[r²SCAN0] orthorhombic GaS9SbTb4 (No. 41): mean atomic volume = 22.0 A^3/atom [measured: volume = 21.94 Å³/atom (293 K, diffraction)]
[BLYP] Sr2Si5N8 (Pmn21): mean atomic volume = 12.7 A^3/atom
[r²SCAN+D4] monoclinic B3Ba6S12Sb (No. 14): mean atomic volume = 25.7 A^3/atom [measured: volume = 25.59 Å³/atom (293 K, diffraction)]
[GGA-PBEsol] CrOCl (Pmmn): mean atomic volume = 16.4 A^3/atom
[rev-vdW-DF2] K2Hg(CN)4 (Fd-3m): mean atomic volume = 23.9 A^3/atom [measured: volume = 23.61 Å³/atom (diffraction)]
[vdW-DF-cx] tetragonal CuFeSe2 (copper iron diselenide) (No. 111): mean atomic volume = 19.9 A^3/atom [measured: CuFeSe2 (P-42c): volume = 21.12 Å³/atom (diffraction)]
[OFR2] skutterudite iridium triantimonide: mean atomic volume = 24.9 A^3/atom [measured: volume = 24.76 Å³/atom (diffraction)]
[GGA-PBE] orthorhombic CsGeSe4Sm (No. 19): mean atomic volume = 33.2 A^3/atom [measured: volume = 31.04 Å³/atom (298 K, diffraction)]
[revPBE+D3] K4Ge(P2S6)2 (C2/c): mean atomic volume = 24.4 A^3/atom [measured: volume = 25.91 Å³/atom (293 K, diffraction)]
[r²SCAN, at 300 K with vibrations] calcium metagermanate perovskite (No. 62): mean atomic volume = 10.5 A^3/atom [measured: volume = 10.32 Å³/atom (diffraction)]
[revPBE] C15 Cr2Nb (No. 227): mean atomic volume = 14.1 A^3/atom [measured: volume = 14.13 Å³/atom (diffraction)]
[revPBE] Cs2PdSe8 (I41/acd): mean atomic volume = 40.9 A^3/atom
[HSE06+D3] AsCNb2 MAX phase: mean atomic volume = 13.6 A^3/atom
[rVV10] tetragonal pentavanadium trisilicide: mean atomic volume = 13.1 A^3/atom [measured: volume = 13.21 Å³/atom (diffraction)]
[BLYP] VOCl (Pmmn) (remark: it relaxed far from the starting structure): mean atomic volume = 29.3 A^3/atom [measured: volume = 16.44 Å³/atom (diffraction)]
[r²SCANh] CrB-type HfPt: mean atomic volume = 18.6 A^3/atom [measured: HfPt (Pm-3m): volume = 16.85 Å³/atom (diffraction)]
[PBE+D3] magnesite (MgCO3) (R-3c): mean atomic volume = 9.4 A^3/atom [measured: volume = 9.29 Å³/atom (diffraction)]
[BLYP] defect chalcopyrite ZnGa2S4 (I-4): mean atomic volume = 23.1 A^3/atom
[AM05] Li(H2SeO3)(HSeO3) (Pc): mean atomic volume = 11.2 A^3/atom [measured: volume = 10.82 Å³/atom (diffraction)]
[r²SCAN0] YbCl2 (Pbca): mean atomic volume = 25.5 A^3/atom [measured: volume = 25.61 Å³/atom (diffraction)]
[SCAN] monoclinic NbSe3 (niobium triselenide) (No. 11): mean atomic volume = 22.3 A^3/atom [measured: volume = 21.30 Å³/atom (diffraction)]
[GGA-PBE] orthorhombic BrCdHgS (No. 65): mean atomic volume = 29.4 A^3/atom
[GGA-PBEsol] monoclinic Ba2Cu3NaS5 (No. 12): mean atomic volume = 20.5 A^3/atom [measured: volume = 21.12 Å³/atom (150 K, diffraction)]
[optB88-vdW] α-elemental chromium: mean atomic volume = 11.7 A^3/atom [measured: volume = 11.99 Å³/atom (diffraction)]